Simulation summary

Cd₄MgS₅ (space group R3m, no. 160), under biaxial strain of -3.6% in the (112̄0) plane, other dimensions fixed by HSE06 hybrid DFT => calculated energy gap 2.48 eV
BaSrHf2O6 (space group R3), +2.25% shear strain between [0001] and [11-20] by GGA-PBEsol => energy relative to the unstrained structure 1.029 meV atom⁻¹, shear stress σs 0.969 GPa
bismuth(III) selenide (space group P2₁/m, no. 11), biaxially strained by -3% in the (100) plane by r2SCAN meta-GGA => atomic volume 31.0 Å³/atom [measured: unstrained Bi2Se3 (R-3m): volume = 28.38 Å³/atom (diffraction)]
silver aluminium selenide (space group P3m1, no. 156), ε_[11̄00] = +1.5%, uniaxial by r2SCAN meta-GGA => atomic volume 21.5 Å³/atom [measured: unstrained AgAlSe2 (I-42d): volume = 23.83 Å³/atom (diffraction)]
In₂Ru₃Ta (space group P4/mmm, no. 123) by HSE06 hybrid DFT => calculated energy gap 0.00 eV
ZnNi₄Sb (space group C2/m, no. 12) by r²SCAN+rVV10 => atomic volume 12.2 Å³/atom
Al₃Cd₃Sb₃SO₂ (space group Cm, no. 8) by HISS => mixing energy relative to CdAlSbS and CdAlSbO in the R3m structure 3.449 meV atom⁻¹
RuGe₂ (space group C2/m, no. 12) by BLYP => calculated energy gap 0.00 eV
GaIrMg (space group I4mm, no. 107), under biaxial strain of +2% in the (001) plane, other dimensions fixed by rSCAN => DOS within ~0.2 eV of EF 0.441 states/eV per atom, Fermi-surface average of vF 3.460 10⁵ m/s
YMg₂Si₂ (space group P4/mmm, no. 123) by HSEsol => calculated energy gap 0.00 eV
Cu3InSb (space group P-6m2) by GGA-PBEsol => calculated energy gap 0.00 eV
CuKCl₂ (space group I4̄2d, no. 122) by GGA-PBEsol => ΔEf -1.19 eV per atom
CuYSeTe (space group R3̄m, no. 166), lattice fixed to that of LaCuSeTe by GAM => calculated energy gap 0.82 eV
Pt₂IrNb₃ (space group P4/mmm, no. 123) by GGA-PBEsol => C33 468.4 GPa, C44 160.1 GPa, ν_VRH 0.291, aggregate compressional wave velocity VP 5.360 km/s, aggregate shear-wave velocity VS 2.911 km/s, Debye temperature (elastic) 385.8 K
WTaSiC₃ (space group P3m1, no. 156) by GGA-PBEsol => bulk modulus B 232 GPa
NiCo₂Sc₃ (space group P4/mmm, no. 123) by SevenNet-l3i5 (machine-learned potential) => max. Γ phonon freq. (computed cell) 279.8 cm-1
Ti₂HfBa₃P₆ (space group C2/m, no. 12) by r²SCAN+D3(BJ)+SOC => DOS within ~0.4 eV of EF 0.230 states/eV per atom, mixing energy relative to BaTiP₂ and BaHfP₂ in the R3̄m structure 8.154 meV atom⁻¹
CuWTiHf (space group Imm2, no. 44) by r2SCAN meta-GGA => DOS within ~0.4 eV of EF 0.709 states/eV per atom, max. Γ phonon freq. (computed cell) 249.7 cm-1
AuCu (space group P3̄m1, no. 164) by PET-OMAD-S (machine-learned potential) => atomic volume 14.5 Å³/atom [measured: AuCu (P4/mmm): volume = 14.39 Å³/atom (diffraction)]
WHf₃Se₅Te₃ (space group P3m1, no. 156) by r²SCAN+rVV10 (remark: without LO-TO splitting) => highest phonon wavenumber at q = 0 (without LO–TO splitting) 234 cm-1
PbSnGe₂ (space group Pmc2₁, no. 26), biaxially strained by -0.8% in the (001) plane by PET-OMAD-S (machine-learned potential) => energy relative to the unstrained structure 1.040 meV atom⁻¹, avg. in-plane stress (+ = tension) -0.697 GPa
AlBAs₂ (space group P4̄m2, no. 115), biaxially strained by -1.5% in the (001) plane by optB88-vdW => atomic volume 18.2 Å³/atom
MoTi₃CN₃ (space group Pmm2, no. 25) by SevenNet-l3i5 (machine-learned potential) => ΔEf -1.22 eV per atom
epsilon-indium monoselenide, ε_[0001] = +2.4%, uniaxial by DFT-LDA => calculated minimum direct band gap 0.371 eV [measured: unstrained InSe (P-6m2): band gap = 1.31 eV (4 K, near-band-edge photoluminescence peak)]
Cd₂Ge₂AsP₃ (space group C2, no. 5), ε_[100] = -1%, uniaxial by r2SCAN meta-GGA => energy relative to the unstrained structure 0.561 meV atom⁻¹, tension-positive uniaxial stress -0.772 GPa
Zr₃Sr₂BaO₉ (space group P4/mmm, no. 123) by r2SCAN meta-GGA => calculated minimum direct band gap 4.124 eV
Co5Ni (space group P4/mmm) by HSE06 hybrid DFT => calculated energy gap 0.00 eV
ZrTaC (space group P3m1, no. 156) by DFT-LDA => DOS within ~0.2 eV of EF 0.943 states/eV per atom, Fermi-surface average of vF 2.898 10⁵ m/s
CoCu (space group Amm2) by MACE-MPA-0 (machine-learned potential) => shear modulus (VRH average) 62.08 GPa, polycrystalline Young's modulus (Hill) 164.1 GPa, ν_VRH 0.321, aggregate compressional wave velocity VP 5.149 km/s, aggregate shear-wave velocity VS 2.642 km/s, Debye temperature (elastic) 391.1 K
CdSrOSe (space group P6₃mc, no. 186) by r2SCAN meta-GGA => softest optical mode frequency at q = 0 (negative if unstable) 45.75 cm-1, mean high-frequency relative permittivity 4.863, long-wavelength index of refraction (isotropic average) 2.205
Ga₂S₂Te (space group I4₁md, no. 109), ε_[100] = -1.5%, uniaxial by HSE06 hybrid DFT => calculated minimum direct band gap 3.081 eV
SnSrSSe (space group Pmm2, no. 25) by PET-OMat-S (machine-learned potential) => softest optical mode frequency at q = 0 (negative if unstable) -51.20 cm-1